{"compound": "monoclinic PtLaSi2", "space_group": "C2/c", "system": "Ge_Si (3-fold site), 1 of 16 replaced", "method": "HISS", "near-Fermi-level density of states (DOS, window half-width ≈ 0.4 eV) [states/eV per atom]": 0.286}
{"compound": "rhombohedral In2Au4MgCa", "space_group": "R-3m", "method": "PET-OMat-S (machine-learned potential)", "isotropic shear modulus μ (Hill approximation) [GPa]": 16.38, "Young's modulus (Voigt–Reuss–Hill average) [GPa]": 45.10, "C11 [GPa]": 114.4, "C12 [GPa]": 59.80, "C13 [GPa]": 50.32, "C33 [GPa]": 55.64}
{"compound": "tetragonal iron digermanide", "space_group": "P42/mnm", "method": "optPBE-vdW", "volume [Å³/atom]": 17.1}
{"compound": "orthorhombic Al2Co4RuSi3", "space_group": "Amm2", "method": "PET-OMat-S (machine-learned potential)", "volume [Å³/atom]": 11.5}
{"compound": "hexagonal tungsten dinitride(11-20)", "space_group": "P6422", "system": "12.6 Å thick film", "method": "DFT (r2SCAN)", "specific surface energy [J m-2]": 2.70}
{"compound": "tetragonal MgCs2Cl4(001)", "space_group": "I4/mmm", "system": "8.4 Å thick film", "method": "MS-PBEl", "VBM depth below vacuum [eV]": 5.65}
{"compound": "Fe5Pt5Pd2", "space_group": "C2/m", "method": "DFT (r2SCAN)", "calculated band gap [eV]": 0.00}
{"compound": "Ti2Cu2Al11Ga", "space_group": "P1", "system": "far pair", "method": "r²SCAN-L", "near-Fermi-level density of states (DOS, window half-width ≈ 0.4 eV) [states/eV per atom]": 0.343}
{"compound": "orthorhombic GaLuO3(100)", "system": "11.0 Å thick film", "method": "TM", "remark": "doubtful: it includes the strain energy of another functional's geometry", "specific surface energy [J m-2]": 1.58}
{"compound": "monoclinic potassium trifluorostannate(II)", "space_group": "P21/m", "system": "Sr_K, 1 of 6 replaced", "method": "DFT (r2SCAN)", "⟨dNN⟩ (dopant site, 6-fold coordination) [Å]": 2.455, "change in average atomic volume [%]": -5.433}
{"compound": "rhombohedral Sn2Pd4MgSr(11-20)", "space_group": "R-3m", "system": "4.5 Å thick film", "method": "hybrid DFT (HSE06)", "calculated band gap [eV]": 0.00}
{"compound": "perovskite OsNaO3", "method": "DFT (PBEsol)", "Debye temperature ΘD from the average sound velocity [K]": 502.8, "lab value": "Debye temperature = 462 K (from the low-temperature heat capacity, on a compressed powder)"}